Simulation summary

Calculations on InGa3P3Sb (Pmm2) (-2.4% uniaxial strain along [100]) with PBE yield a density of states within about 0.2 eV of the Fermi level of 0.048 states/eV per atom, an energy relative to the unstrained cell of 4.574 meV/atom and a uniaxial stress, positive in tension of -2.345 GPa. Calculations on an atomically thin sheet of S2Se2SnTi with PBEsol yield a density of states within about 0.2 eV of the Fermi level of 0.201 states/eV per atom. Calculations on an atomically thin sheet of FeTe (iron telluride) with PW91 (remark: doubtful) yield a density of states within about 0.2 eV of the Fermi level of 0.380 states/eV per atom and a spin polarisation near the Fermi level of -23.60 %. Calculations on In2NAs (R3m) (+1.5% biaxial strain in the (11-20) plane) with optB88-vdW yield a density of states within about 0.2 eV of the Fermi level of 0.214 states/eV per atom. With LDA, we obtain for TiCoNiSi6 (titanium cobalt nickel silicide) (P3m1, no. 156) (under uniaxial strain of -1% in the [11-20] direction) a density of states within about 0.2 eV of the Fermi level of 0.272 states/eV per atom. Calculations on As2BeSi (P-6m2, no. 187) with rev-vdW-DF2 yield a density of states within about 0.2 eV of the Fermi level of 0.499 states/eV per atom and a mean Fermi velocity of 6.806 10⁵ m/s. Calculations on hcp In (P6_3/mmc, no. 194) with PBEsol yield a density of states within about 0.2 eV of the Fermi level of 0.476 states/eV per atom. Calculations on GaAlNAs (Pmc21) (on the lattice of GaAlNP) with PBEsol yield a density of states within about 0.2 eV of the Fermi level of 0.062 states/eV per atom. With PBE, we obtain for GeSiSn2 (Pmm2, no. 25) (-0.5% (001) biaxial strain) a density of states within about 0.2 eV of the Fermi level of 0.050 states/eV per atom. Calculations on Ni5Zn2Al3 (P4/mmm) (+2% biaxial strain in the (100) plane) with r2SCAN yield a density of states within about 0.2 eV of the Fermi level of 0.454 states/eV per atom. Calculations on In2PSb (P3m1, no. 156) (P = 4 GPa) with PBE yield a density of states within about 0.2 eV of the Fermi level of 0.035 states/eV per atom. Calculations on L12 AgPt3 (Pm-3m, no. 221) (under uniaxial strain of -3% in the [001] direction) with PBEsol yield a density of states within about 0.2 eV of the Fermi level of 0.894 states/eV per atom, a mean Fermi velocity of 4.286 10⁵ m/s, an energy relative to the unstrained cell of 5.124 meV/atom and a uniaxial stress, positive in tension of -3.376 GPa. Calculations on the Nb-Ru-Ir-Co compound NbRuIrCo (Pmmm, no. 47) with RPBE yield a density of states within about 0.2 eV of the Fermi level of 0.887 states/eV per atom and a mean Fermi velocity of 3.855 10⁵ m/s. Calculations on RbN2 (I4/mmm) (+0.75% biaxial strain in the (100) plane) with PBEsol yield a density of states within about 0.2 eV of the Fermi level of 0.649 states/eV per atom, a mean Fermi velocity of 3.360 10⁵ m/s, an energy relative to the unstrained cell of 0.263 meV/atom and a mean in-plane stress, positive in tension of 0.324 GPa. Calculations on BeCGeTe (I2_12_12_1, no. 24) with SCAN (remark: doubtful) yield a density of states within about 0.2 eV of the Fermi level of 0.095 states/eV per atom. With PBE, we obtain for ReWS4 (rhenium tungsten sulfide) (P-6m2, no. 187) a density of states within about 0.2 eV of the Fermi level of 0.592 states/eV per atom. With PBE, we obtain for Ti2IrPtSi4 (Pm) a density of states within about 0.2 eV of the Fermi level of 0.460 states/eV per atom. Calculations on FeO (Fm-3m) with PBEsol yield a density of states within about 0.2 eV of the Fermi level of 0.644 states/eV per atom, a mean Fermi velocity of 3.162 10⁵ m/s, a spin polarisation near the Fermi level of -97.87 % and a largest spin moment on one atom of 3.589 μB. Measurements on it find an ordered moment of 4.03 μB (for Fe, for the composition Fe₀.₉₉O, at 8 K, by neutron diffraction, on a powder). Calculations on Ag2CoAl (Fm-3m) with PBEsol yield a density of states within about 0.2 eV of the Fermi level of 1.201 states/eV per atom, a mean Fermi velocity of 2.590 10⁵ m/s, a spin polarisation near the Fermi level of -70.14 % and a largest spin moment on one atom of 1.348 μB. Calculations on CuAlAsI (R3m) (on the lattice of CuAlAsBr) with PBE+D3 yield a density of states within about 0.2 eV of the Fermi level of 0.337 states/eV per atom and a mean Fermi velocity of 7.844 10⁵ m/s. Calculations on ClO2W (P4/mmm, no. 123) with LDA yield a density of states within about 0.2 eV of the Fermi level of 0.332 states/eV per atom and a mean Fermi velocity of 6.465 10⁵ m/s. Calculations on CuGaS2 (copper gallium sulfide) (P3m1, no. 156) (-2% (0001) biaxial strain) with PBE (remark: doubtful) yield a density of states within about 0.2 eV of the Fermi level of 0.089 states/eV per atom. With r2SCAN, we obtain for AlB3N2P2 (P3m1, no. 156) a density of states within about 0.2 eV of the Fermi level of 0.155 states/eV per atom. With r2SCAN, we obtain for the Ag-Ni-Al compound AgNi3Al4 (P4/mmm, no. 123) a density of states within about 0.2 eV of the Fermi level of 0.315 states/eV per atom.